Formula; Space group; Case; observed; Functional; Remark; Result
orthorhombic Li3NbS2Se2; Cmm2; -; -; DFT (PBEsol); doubtful; harmonic mean of the directional hole effective masses 1.767 mₑ
monoclinic Hf2PtS2Se4; Cm; uniaxial strain ε = -2% along [001]; -; r2SCAN+D3(BJ); doubtful; harmonic mean of the directional hole effective masses 0.425 mₑ
monoclinic scandium dioxide (ScO2); C2/m; (001) plane strained biaxially by -1.2%; -; r2SCAN+D3(BJ); doubtful; harmonic mean of the directional hole effective masses 2.390 mₑ
pyrite-type SiN2; -; under uniaxial strain of +2.4% in the [001] direction, other dimensions fixed; -; HSE06 hybrid DFT; doubtful; harmonic mean of the directional hole effective masses 0.661 mₑ
tetragonal CsCu2P; I4_1/amd; -; -; WC; doubtful; harmonic mean of the directional hole effective masses 0.769 mₑ
tetragonal InAl4As4Sb; I-4m2; -; -; TASK; -; harmonic mean of the directional hole effective masses 0.268 mₑ
cubic ordered Zr0.75Ti0.25O2; P-43m; +2.4% biaxial strain parallel to (001), zero out-of-plane strain; -; HSE06 hybrid DFT; doubtful; harmonic mean of the directional hole effective masses 2.764 mₑ
CsYbSe2; P63/mmc; -; -; DFT (PBEsol); 4f levels left out; harmonic mean of the directional hole effective masses 0.497 mₑ
cubic yttrium disilicate (Y2Si2O7); Fd-3m; -; "Y2Si2O7 (C2/m): shear modulus = 65 GPa; Y2Si2O7 (beta (type C), C2/m): Young's modulus = 188 GPa (ceramic, 300 K, nanoindentation)"; DFT (PBEsol); -; "harmonic mean of the directional hole effective masses 1.448 mₑ; G_H 140.2 GPa; Hill-averaged Young's modulus 351.0 GPa; C11 427.6 GPa; C12 139.3 GPa"
rhombohedral BaGa2In2O7; R32; -; -; r2SCAN meta-GGA; doubtful; harmonic mean of the directional hole effective masses 6.635 mₑ
trigonal ordered Mg0.5Zn0.5Se; P3m1; -; -; DFT (PBEsol); -; harmonic mean of the directional hole effective masses 0.380 mₑ
monoclinic Cs2H2Te; C2/c; -; -; DFT (PBEsol); doubtful; harmonic mean of the directional hole effective masses 1.796 mₑ